Task: estimate the PBEsol result for Mg2SnSiN4(100) surface [I-4, #82] (d_slab = 4.7 Å).
Answer: computed minimum direct band gap 1.019 eV

Task: estimate the HSE06@PBE result for SnGeS2(010) surface [Cm, #8] (d_slab = 3.9 Å).
Answer: computed minimum direct band gap 1.965 eV

Q: What does PBE0@PBE give for the (10-10) surface of CsMgCl3 [P63/mmc] (6.2 Å film)?
A: The computed minimum direct band gap is 7.065 eV.
In the lab, bulk CsMgCl3 (P63/mmc) shows a band gap of 8.5 eV.

Task: estimate the LDA result for CdCl2 [P-4m2, #115].
Answer: computed minimum direct band gap 2.616 eV
Experiment gives CdCl2 (R-3m) a band gap of 6.4 eV (single crystal, near-normal-incidence reflectance).

Q: What does PBE give for sphalerite ZnTe(110) surface (d_slab = 13.1 Å)?
A: The computed minimum direct band gap is 1.542 eV.
When bulk ZnTe (F-43m) is measured, the band gap is 2.26 eV (bulk).

Task: estimate the HSE06@PBE result for a (110)-cut slab of SnSeS (approximately 8 Å thick, {100} in cubic notation, with tellurium replacing the outermost sulfur).
Answer: computed minimum direct band gap 0.970 eV

Q: What does PBE give for marcasite LiO2(001) surface [Pnnm, #58] (d_slab = 5.3 Å)?
A: The computed minimum direct band gap is 0.398 eV.

Q: What does LDA give for the (100) surface of GeSiO4 [Cmmm] (6.1 Å film)?
A: The computed minimum direct band gap is 3.159 eV.

Task: estimate the r2SCAN+rVV10 result for a two-dimensional crystal of SnBiSbTe4 [R3m, #160] (2 ML).
Answer: computed minimum direct band gap 0.567 eV

Task: estimate the rev-vdW-DF2 result for a sheet of InGaSSe [R3m] (1 layer).
Answer: computed minimum direct band gap 1.860 eV

Q: What does PBE give for R8 Si(10-10) surface (H-terminated 6.1 Å slab)?
A: The computed minimum direct band gap is 1.539 eV.
In the lab, bulk Si (Fd-3m) shows a smallest direct gap of 3.5 eV (approximate value).

Q: What does LDA give for a two-dimensional crystal of Sc2Ge2S5 [P-3m1, #164] (layer count 1)?
A: The computed minimum direct band gap is 0.971 eV.

Q: What does HSE06@PBE give for a sheet of CaCdCl4 [C2/m] (1 layer)?
A: The computed minimum direct band gap is 5.513 eV.

Task: estimate the HSE06@PBE result for 2H-ZnS(10-10) surface (d_slab = 10.0 Å).
Answer: computed minimum direct band gap 3.352 eV
In experiments on bulk ZnS (2H, P63mc), the band gap is 3.91 eV (2 K, gap at Gamma).

Q: What does PBE0@PBE give for the (100) surface of HfMoO5 [Pmn21] (3.8 Å film)?
A: The computed minimum direct band gap is 5.203 eV.

Task: estimate the PBE+D3(BJ) result for m-GaTe.
Answer: computed minimum direct band gap 0.789 eV
When it is measured, the band gap is 1.65 eV (room-temperature photoluminescence peak).